Q: What does SCAN give for MnTiS4 (space group P21/c, monoclinic) (remark: doubtful: it includes the strain energy of another functional's geometry)?
A: The formation energy is -0.80 eV/atom.

Task: estimate the PBE result for AlB2P2Sb (space group P3m1, trigonal).
Answer: formation energy 0.00 eV/atom

Task: estimate the r2SCAN+D3(BJ) result for Rh2O3(II)-type In2O3 (remark: doubtful: it includes the strain energy of another functional's geometry).
Answer: formation energy -1.87 eV/atom
As measured, In2O3 (Ia-3) has a formation enthalpy of -925.8 kJ/mol (298 K, Kubaschewski thermochemical tables).

Task: estimate the SevenNet-0 (machine-learned potential) result for AlPO4 (space group P21, monoclinic).
Answer: formation energy -2.70 eV/atom
In experiments on AlPO4 (phase not stated), the formation enthalpy is -1733 kJ/mol (298 K).

Q: What does TPSS give for HfPbLa2O6 (space group P4/mmm, tetragonal) (remark: doubtful: it includes the strain energy of another functional's geometry)?
A: The formation energy is -2.42 eV/atom.

Task: estimate the AM05 result for Pb7S4Se3 (space group R-3m, rhombohedral) (R-3m ordering, 29% unlike pairs).
Answer: formation energy -0.52 eV/atom

Task: estimate the LDA result for SnSiC2 (space group P3m1, trigonal).
Answer: formation energy 0.44 eV/atom

Task: estimate the vdW-DF-cx result for K2NiF4-type MgK2F4.
Answer: formation energy -3.32 eV/atom

Q: What does PBEsol give for VZrCl6 (space group Fm-3m, cubic) (remark: not the ground state)?
A: The formation energy is -1.49 eV/atom.

Q: What does PBEsol give for Nb4TaC5 (space group P-6m2, hexagonal)?
A: The formation energy is -0.22 eV/atom.

Task: estimate the PBE result for La4Ni3B6 (space group R-3m).
Answer: formation energy -0.33 eV/atom

Task: estimate the r²SCAN result for SnSi5Ge6 (space group P3m1, trigonal) (remark: doubtful: it includes the strain energy of another functional's geometry).
Answer: formation energy 0.06 eV/atom

Task: estimate the PBE+D3(BJ) result for CaPbF4 (space group R-3m, rhombohedral).
Answer: formation energy -3.26 eV/atom

Q: What does rev-vdW-DF2 give for NaLaSn2O6 (space group I-42m) (remark: doubtful: it includes the strain energy of another functional's geometry)?
A: The formation energy is -2.28 eV/atom.

Task: estimate the PBEsol result for TbCd2Ga (space group Fm-3m).
Answer: formation energy -0.23 eV/atom

Q: What does PET-OMat-S (machine-learned potential) give for AlFe3Ge (space group Pm-3m, cubic)?
A: The formation energy is 0.78 eV/atom.

Task: estimate the r2SCAN+D3(BJ) result for GeSi3O8 (space group C2/m, monoclinic).
Answer: formation energy -2.66 eV/atom

Task: estimate the PBE result for Pb2CGe (space group R3m).
Answer: formation energy 0.99 eV/atom

Task: estimate the r2SCAN+D3(BJ) result for MoNbS2Se2 (space group P-6m2, hexagonal).
Answer: formation energy -1.01 eV/atom

Task: estimate the PBE+D3(BJ) result for Pb3C2Ge (space group Imm2) (remark: doubtful: it includes the strain energy of another functional's geometry).
Answer: formation energy 1.17 eV/atom

Q: What does SevenNet-l3i5+D3(BJ) (machine-learned potential) give for NaKHI (space group P4mm, tetragonal)?
A: The formation energy is -0.84 eV/atom.

Task: estimate the PET-OMat-S (machine-learned potential) result for Co2GeSi (space group Pmn21, orthorhombic).
Answer: formation energy -0.35 eV/atom

Q: What does PBEsol give for CoCu (space group Pmmn)?
A: The formation energy is 0.11 eV/atom.

Task: estimate the PBE+U result for Mn2Cu3NiO6 (space group C2/m).
Answer: formation energy -1.39 eV/atom

Q: What does PW91 give for Zn4Cd4STe7 (space group Cm, monoclinic) (remark: doubtful: it includes the strain energy of another functional's geometry)?
A: The formation energy is -0.38 eV/atom.

Q: What does PBE give for BiInPt2 (space group Pmn21, orthorhombic) (remark: doubtful: it includes the strain energy of another functional's geometry)?
A: The formation energy is -0.29 eV/atom.

Task: estimate the PBEsol result for TiZrHf2O8 (space group P1, triclinic).
Answer: formation energy -3.51 eV/atom

Task: estimate the PBEsol result for BiGaInI (space group P63mc, hexagonal).
Answer: formation energy -0.09 eV/atom

Q: What does MS2 give for YLaO3 (space group P3m1, trigonal)?
A: The formation energy is -3.65 eV/atom.

Q: What does PBEsol give for PdNiSi2 (space group Pmc21) (remark: doubtful: it includes the strain energy of another functional's geometry)?
A: The formation energy is -0.58 eV/atom.

Task: estimate the PBE result for AlAuCaLi (space group F-43m, cubic).
Answer: formation energy -0.40 eV/atom

Q: What does r²SCAN give for RuCo2NiSi8 (space group C2/m)?
A: The formation energy is -0.38 eV/atom.